compound; space group; functional; result; experiment
WHf₃Se₈; Pmm2; PBE+D3(BJ); "density 8.169 g/cm³; mean distance to the nearest neighbour 2.628 Å; lattice constant a 3.526 Å; lattice constant b 12.61 Å; lattice constant c 6.180 Å; mean distance from Hf to its 6 nearest neighbours 2.669 Å"; -
HfSc3N4; Pm-3m; PBEsol; "density 6.881 g/cm³; mean distance to the nearest neighbour 2.234 Å; lattice constant a 4.467 Å; mean distance from Hf to its 6 nearest neighbours 2.234 Å; mean distance from Sc to its 6 nearest neighbours 2.234 Å"; -
α-quartz GeO2; P3121; PBE; "density 4.023 g/cm³; mean distance to the nearest neighbour 1.767 Å; lattice constant a 5.093 Å; lattice constant c 5.768 Å; mean distance from Ge to its 4 nearest neighbours 1.770 Å"; density 4.228 g/cm³ (α-quartz type, 298 K), a = 4.972, c = 5.648 Å (quartz type)
BaSr₃Zr₂Sn₂O₁₂; I4mm; PBEsol; "density 6.051 g/cm³; mean distance to the nearest neighbour 2.204 Å; lattice constant a 5.828 Å; lattice constant c 16.35 Å; mean distance from Ba to its 12 nearest neighbours 2.929 Å; mean distance from Sr to its 12 nearest neighbours 2.900 Å"; -
Li3AsO4; Pmn21; PBE; "density 3.058 g/cm³; mean distance to the nearest neighbour 1.817 Å; lattice constant a 6.335 Å; lattice constant b 5.446 Å; lattice constant c 5.029 Å; mean distance from As to its 4 nearest neighbours 1.727 Å"; density 3.07 g/cm³ (orthorhombic, 288 K), a = 6.276 Å (powder X-ray diffraction, on the paper's own axes)
BaSrHf2O6; Fm-3m; PBE; "density 7.675 g/cm³; mean distance to the nearest neighbour 2.266 Å; lattice constant a 8.371 Å; mean distance from Hf to its 6 nearest neighbours 2.093 Å"; -
scheelite-type lead molybdate; -; PBE; "density 6.525 g/cm³; mean distance to the nearest neighbour 1.932 Å; lattice constant a 5.509 Å; lattice constant c 12.31 Å; mean distance from Mo to its 4 nearest neighbours 1.786 Å"; density 6950 kg/m³ (scheelite, 298 K), a = 5.427, c = 12.092 Å (scheelite, 300 K, powder x-ray diffraction)
BaMg4Y; P-6m2; PBEsol; "density 3.140 g/cm³; mean distance to the nearest neighbour 3.229 Å; lattice constant a 6.252 Å; lattice constant c 10.11 Å; mean distance from Ba to its 16 nearest neighbours 3.712 Å"; -
AlIn₅P₂As₃Sb; Cm; r²SCAN; "density 5.084 g/cm³; mean distance to the nearest neighbour 2.566 Å; lattice constant a 18.55 Å; lattice constant b 4.262 Å; lattice constant c 8.577 Å; β of the conventional cell 103.4 °"; -
HfTi₂Nb₃C₅N; Cm; PBEsol; "density 8.051 g/cm³; mean distance to the nearest neighbour 2.164 Å; lattice constant a 13.56 Å; lattice constant b 3.128 Å; lattice constant c 6.265 Å; β of the conventional cell 103.2 °"; -
YAl₃P₂N₂; Cm; PBE; "density 3.224 g/cm³; mean distance to the nearest neighbour 2.080 Å; lattice constant a 12.88 Å; lattice constant b 3.648 Å; lattice constant c 6.163 Å; β of the conventional cell 112.4 °"; -
Ga₄SSe₃; Cm; r2SCAN+D3(BJ); "density 4.780 g/cm³; mean distance to the nearest neighbour 2.406 Å; lattice constant a 32.54 Å; lattice constant b 3.711 Å; lattice constant c 6.425 Å; β of the conventional cell 101.1 °"; -